Within r²SCANh, rhombohedral LaLu3O6 in #148 is found to have a formation energy of -3.78 eV atom⁻¹.

Nb2I7 in C2 was studied in r²SCAN+rVV10, where its formation energy equals -0.53 eV atom⁻¹.

Within DFT-PBE, rhombohedral Li4CaTe3 in #166 is found to have a formation energy of -1.20 eV atom⁻¹.

Within DFT-r2SCAN, hexagonal Ba3La2Si3 in #193 is found to have a formation energy of -0.43 eV atom⁻¹.

Si2NH7 in P21 was studied in r²SCAN+D4, where its formation energy equals -0.17 eV atom⁻¹.

SbNH3Cl5 in P1 was studied in optB86b-vdW, where its formation energy equals -0.66 eV atom⁻¹.

rhombohedral InCrO2 in #166 was studied in r²SCAN+U, where its formation energy equals -1.87 eV atom⁻¹.

Within HSE06+D3, orthorhombic FrAlHBr3 in #19 is found to have a formation energy of -1.27 eV atom⁻¹.

orthorhombic VNiSb2 in #51 was studied in DFT-r2SCAN, where its formation energy equals -0.22 eV atom⁻¹.

When LiAlO2 (P41212) is measured, the formation enthalpy is -1190 kJ/mol (298 K, Kubaschewski's thermochemical tables). Within DFT-HSE06, LiAlO2 in Pna21 is found to have a formation energy of -2.84 eV atom⁻¹.

Within r²SCAN+rVV10, vacancy-ordered double perovskite Rb2PdBr6 in #225 is found to have a formation energy of -1.15 eV atom⁻¹.

cubic TlSrScF6 in #216 was studied in r²SCAN0, where its formation energy equals -3.79 eV atom⁻¹.

Within r²SCAN+rVV10, orthorhombic LiBi3O4I2 in #38 is found to have a formation energy of -1.36 eV atom⁻¹.

monoclinic La3Gd5Mg4Ni6 in #8 was studied in DFT-r2SCAN, where its formation energy equals -0.24 eV atom⁻¹.

Within r²SCAN+U+rVV10, tetragonal TlFe2OCl5 in #127 is found to have a formation energy of -1.10 eV atom⁻¹.

Within r²SCAN+rVV10, monoclinic NaGaGe2O6 in #15 is found to have a formation energy of -2.01 eV atom⁻¹.